First-principles data

PBEsol predicts that α-cristobalite GeO2 (P41212) has an εs of 5.7. Experiment gives GeO2 (P42/mnm) a static permittivity of 14.5 (single crystal, in the basal plane, infrared reflectance). WC predicts that AuSn4InSb4 (P2, monoclinic) (pressure: 3 GPa) has a near-Fermi-level density of states (DOS, window half-width ≈ 0.2 eV) of 0.485 states/eV per atom. r2SCAN-L gives Ca3ScAu4 (P4/mmm, tetragonal) a near-Fermi-level density of states (DOS, window half-width ≈ 0.2 eV) of 0.732 states/eV per atom. WC predicts that YbFCl (P4/nmm, tetragonal) (pressure: 12 GPa) has a strong-absorption onset (α = 10 μm⁻¹) of 2.189 eV, a R(589 nm) of 21.29 %, a refractive index at a wavelength of 589 nm of 2.658, a 589 nm extinction coefficient of 0.356, a refractive index at a wavelength of 193 nm of 2.179 and a 193 nm extinction coefficient of 0.111. r2SCAN+D3(BJ) gives TiScBr6 (R-3) (on the lattice of TiGaBr6) (remark: doubtful: the run may have ended in a false, metastable or unconverged electronic or spin state) a near-Fermi-level density of states (DOS, window half-width ≈ 0.2 eV) of 0.582 states/eV per atom. WC gives 2H-CuAlO2 (P6_3/mmc, hexagonal) (under biaxial strain of +1% in the (10-10) plane) a theoretical Eg of 1.76 eV. SCAN gives NbB3 (R-3m) a near-Fermi-level density of states (DOS, window half-width ≈ 0.2 eV) of 0.088 states/eV per atom. PBEsol gives Li4Zn3 (I4/mmm, tetragonal) a volume of 15.1 Å³ per atom.